Compound & Symmetry & System & Functional & Result & measured \\
\hline
InAl$_{2}$P$_{2}$As & I-4m2 & - & DFT-PBEsol & C33 108.1 GPa; C44 50.68 GPa; reciprocal of the direction-averaged inverse hole effective mass 0.237 m_0 & - \\
GeSi$_{2}$ & P3m1 & on the lattice of SnSi2 & DFT-r2SCAN & C33 112.8 GPa; C44 48.71 GPa; polycrystalline Poisson's ratio ν (Hill average) 0.023; polycrystalline P-wave velocity 6.069 km/s; polycrystalline shear wave velocity 4.241 km/s; elastic-constant Debye temperature T$_{D}$ 470.9 K & - \\
NaAsS$_{2}$ & R-3m & at 4.5 GPa & DFT-PBEsol & C33 103.6 GPa; C44 45.58 GPa & - \\
HfSSe & P3m1 & - & rev-vdW-DF2 & C33 39.54 GPa; C44 11.74 GPa & - \\
A-type Lu2O3 & P-3m1 & - & DFT-r2SCAN & C33 204.1 GPa; C44 90.80 GPa & - \\
Rb$_{2}$MgZnF$_{6}$ (rubidium magnesium zinc fluoride) & P4/mmm & - & DFT-PBEsol & C33 128.8 GPa; C44 43.57 GPa & - \\
stannite ZnCu$_2$GeS$_4$ & I-42m, #121 & - & DFT-r2SCAN & C33 113.4 GPa; C44 51.43 GPa; polycrystalline Poisson's ratio ν (Hill average) 0.306; polycrystalline P-wave velocity 5.488 km/s; polycrystalline shear wave velocity 2.901 km/s; elastic-constant Debye temperature T$_{D}$ 364.9 K & Debye temperature 340 K (polycrystal, from elastic constants, from ultrasonic pulse-echo speeds of sound) \\
GePb$_{4}$ & R-3m & - & DFT-PBE & C33 46.87 GPa; C44 10.66 GPa & - \\
wurtzite MgS & P6$_{3}$mc & - & DFT-PBEsol & C33 77.51 GPa; C44 17.67 GPa & - \\
wurtzite AlSb & P63mc & - & DFT-PBEsol & C33 110.1 GPa; C44 22.49 GPa & - \\
wurtzite GaN & P6$_{3}$mc & - & DFT-r2SCAN & C33 382.6 GPa; C44 98.35 GPa; polycrystalline Poisson's ratio ν (Hill average) 0.257; Vickers hardness (empirical model) 17.45 GPa; polycrystalline P-wave velocity 7.625 km/s; polycrystalline shear wave velocity 4.360 km/s & C33 379 GPa (wurtzite), C44 105 GPa (298 K), Poisson's ratio 0.255 (isotropic average of measured elastic constants), microindentation hardness 10.2 GPa (wurtzite), longitudinal speed of sound 8 km/s (wurtzite), transverse speed of sound 4.44 km/s (from the single-crystal elastic constants) \\
NbWSSe$_{3}$ & P3m1 & - & GFN1-xTB (tight binding) & C33 97.77 GPa; C44 1.82 GPa & - \\
Sc$_{3}$C$_{2}$Br & P-3m1 & - & DFT-PBEsol & C33 182.1 GPa; C44 53.62 GPa; polycrystalline Poisson's ratio ν (Hill average) 0.227; polycrystalline P-wave velocity 6.851 km/s; polycrystalline shear wave velocity 4.073 km/s; elastic-constant Debye temperature T$_{D}$ 540.2 K & - \\
PbGe (lead germanide) & P6$_{3}$mc & - & DFT-r2SCAN & C33 87.09 GPa; C44 19.82 GPa; polycrystalline Poisson's ratio ν (Hill average) 0.266; polycrystalline P-wave velocity 3.185 km/s; polycrystalline shear wave velocity 1.798 km/s; elastic-constant Debye temperature T$_{D}$ 187.8 K & - \\
hexagonal diamond Si & P6$_{3}$/mmc & - & DFT-PBEsol & C33 211.2 GPa; C44 47.07 GPa; polycrystalline Poisson's ratio ν (Hill average) 0.236; Vickers hardness (empirical model) 9.085 GPa; polycrystalline P-wave velocity 8.651 km/s; polycrystalline shear wave velocity 5.087 km/s & Si (Fd-3m): Poisson's ratio 0.22 (polycrystal, polysilicon), Vickers hardness 12 GPa, longitudinal speed of sound 8.4 km/s (298 K), transverse speed of sound 5.39 km/s (single crystal) \\
ZrSnTe (zirconium tin telluride) & P4/nmm & - & DFT (LDA) & C33 193.5 GPa; C44 64.26 GPa; polycrystalline Poisson's ratio ν (Hill average) 0.228; polycrystalline P-wave velocity 4.779 km/s; polycrystalline shear wave velocity 2.835 km/s; elastic-constant Debye temperature T$_{D}$ 327.8 K & - \\